Simulation summary

InGa2Al2As5 in R3m, Sn substituting for Ga (site 1 of 2), 25% Sn
functional: GGA-PBE
calculated highest occupied to lowest unoccupied eigenvalue gap: 0.000 eV

4H-BaRuO3
functional: GGA-PBEsol
unit-cell parameter a: 5.675 Å
c-axis lattice parameter: 9.439 Å
experiment: a = 5.732, c = 9.506 Å (4-layer polytype, synchrotron X-ray powder diffraction)

YLuSiGeO7 in P1, No. 1
functional: r²SCAN
mixing energy relative to YLuGe2O7 and YLuSi2O7 in the C2 structure: 6.463 meV atom⁻¹

scheelite-type SrMoO4, vanadium incorporated on the molybdenum sublattice, 1 of 4 replaced
functional: GGA-PBE
unit-cell parameter a: 5.440 Å
c-axis lattice parameter: 12.25 Å
mean dopant-site bond length (CN = 4): 1.733 Å
atomic volume change ΔΩ/Ω_0: -0.642 %

W2MoSi6 in Fmmm, neutral Si vacancy (next to 3 Mo, 5 Si and 2 W), 27-atom cell
functional: WC
DOS near E_F (about ±0.4 eV): 0.346 states/eV per atom

Zr5Ge3 in P6_3/mcm, No. 193, gallium incorporated on the germanium sublattice, 8.33% Ga substitution
functional: GGA-PBE
unit-cell parameter a: 8.089 Å
c-axis lattice parameter: 5.629 Å
mean dopant-site bond length (CN = 11): 2.970 Å
atomic volume change ΔΩ/Ω_0: 0.212 %

(010) IrTe2 surface in C2/m, No. 12, slab thickness = 4.0 Å
functional: GGA-PBE
DOS near E_F (about ±0.2 eV): 0.631 states/eV per atom

TiSnS4 in I-4, No. 82, neutral titanium vacancy defect, relative to the pure elements, supercell of 30 atoms
functional: LDA
formation energy: 4.10 eV